First-principles data

Crystal & Space group & System & observed & Method & Remark & Result \\
\hline
Pt$_7$PdGeSi$_7$ & Pm & ε$_{biax}$ = +2% in the (001) plane & - & PET-MAD-S 1.6 (machine-learned potential) & - & energy difference ΔE with respect to the unstrained lattice 8.124 meV/atom; mean in-plane normal stress in the tension-positive convention 4.056 GPa \\
MgZnO2 & Cm & - & - & LDA & - & formation energy from the elements -2.19 eV atom⁻¹ \\
WS3 & P4/nmm & - & - & PET-MAD-S 1.6 (machine-learned potential) & doubtful: it includes the strain energy of another functional's geometry & formation energy from the elements -0.14 eV atom⁻¹ \\
FeNi$_5$ & P$\bar{3}$m1 & at 6 GPa & - & WC & - & average DOS within approximately ±0.2 eV of the Fermi level 1.338 states/eV per atom; spin polarization near the Fermi level -74.09 %; maximum atom-resolved spin moment 2.572 Bohr magnetons \\
Cd$_2$HgS$_2$Se & P3m1 & ε$_{biax}$ = +1.6% in the (0001) plane & - & r2SCAN & - & cell volume per atom 27.3 Å3/atom \\
B2 NiMn & - & at 10 GPa & - & PBEsol & - & net magnetic moment μ 2.14 μ_B/atom \\
ZrSn$_2$GeSi$_2$N$_8$ & Pm & uniaxially strained by -3% along [001] & - & LDA & - & energy difference ΔE with respect to the unstrained lattice 1.907 meV/atom; axial stress under uniaxial loading (tensile positive) -1.355 GPa \\
ZrGeO$_4$ & Cmmm & - & - & WC & - & hole effective mass (harmonic mean over directions) 1.772 m₀ \\
ZrSn$_3$S$_8$ & - & 2D slab, -1.2% in-plane biaxial strain & - & PBEsol & - & ionisation energy 6.48 eV \\
TiGeSi & P2 & at 8 GPa & - & r2SCAN & - & a-axis lattice constant 4.808 Å; lattice parameter b 8.246 Å; c lattice constant 4.901 Å; crystallographic density D$_x$ 5.825 g/cm^3; mean NN distance 2.540 Å \\
TiMoCu & F$\bar{4}$3m & - & - & r2SCAN & - & crystallographic density D$_x$ 6.397 g/cm^3; mean NN distance 2.595 Å; a-axis lattice constant 5.994 Å; average distance from the Cu site to its 4 nearest neighbors 2.595 Å \\
HfSn3Te8 & R-3m & - & - & MACE-MPA-0 (machine-learned potential) & - & G$_{Hill}$ 10.65 GPa; polycrystalline Young's modulus (Hill) 27.47 GPa; elastic stiffness coefficient c$_{11}$ 36.02 GPa; elastic stiffness coefficient c$_{12}$ 15.79 GPa; elastic stiffness coefficient c$_{13}$ 13.45 GPa; elastic stiffness coefficient c$_{33}$ 38.37 GPa \\
ordered Ta$_{0.25}$Nb$_{0.75}$Bi & Pmm2 & uniaxially strained by -2% along [001] & - & PBE & - & a-axis lattice constant 3.864 Å; lattice parameter b 3.879 Å; c lattice constant 12.32 Å; crystallographic density D$_x$ 11.65 g/cm^3; mean NN distance 2.883 Å; shortest Bi–neighbor distance in the first coordination shell 2.878 Å \\
Cu$_2$InAlO$_4$ & Imm2 & ε$_{biax}$ = +0.5% in the (100) plane & - & PBE & - & CBM effective mass 0.51 m₀ \\
Ca$_3$AsSb & Pm$\bar{3}$m & - & - & PBEsol & - & cell volume per atom 31.9 Å3/atom \\
IrPtSi$_2$ & P2$_1$/m & - & - & PBEsol & - & average DOS within approximately ±0.2 eV of the Fermi level 0.130 states/eV per atom \\
ScAl$_3$C$_3$ & P6$_3$/mmc & uniaxially strained by +1% along [0001] & unstrained ScAl3C3 (P63/mmc): volume 11.68 Å³/atom (diffraction) & LDA & - & cell volume per atom 11.2 Å3/atom \\
Ga2SbAs & P3m1 & - & - & PBEsol & - & crystallographic density D$_x$ 5.446 g/cm^3; mean NN distance 2.508 Å; a-axis lattice constant 4.155 Å; c lattice constant 6.854 Å; average distance from the Sb site to its 4 nearest neighbors 2.606 Å \\
TiHfCN & P4/mmm & ε$_{biax}$ = -1% in the (001) plane & - & r2SCAN & - & cell volume per atom 10.9 Å3/atom \\
ThSbTe & P4/nmm & ε$_{biax}$ = -2% in the (100) plane & - & r2SCAN & - & energy difference ΔE with respect to the unstrained lattice 8.732 meV/atom; mean in-plane normal stress in the tension-positive convention -2.305 GPa \\
B$_2$NP & Cmm2 & at 3 GPa & - & PBE+D3(BJ) & - & cell volume per atom 11.6 Å3/atom \\
Li$_2$PdIn & F$\bar{4}$3m & at 5 GPa & - & PBE & - & average DOS within approximately ±0.2 eV of the Fermi level 0.359 states/eV per atom; average v$_F$ 9.180 10⁵ m/s \\
Pb$_3$SnTi$_2$O$_9$ & Cmmm & - & - & HSE06 & - & calculated bandgap energy 3.62 eV \\
Sc$_4$Ga$_3$AlN$_8$ & P3m1 & - & - & LDA & doubtful: it includes the strain energy of another functional's geometry & formation energy from the elements -1.50 eV atom⁻¹ \\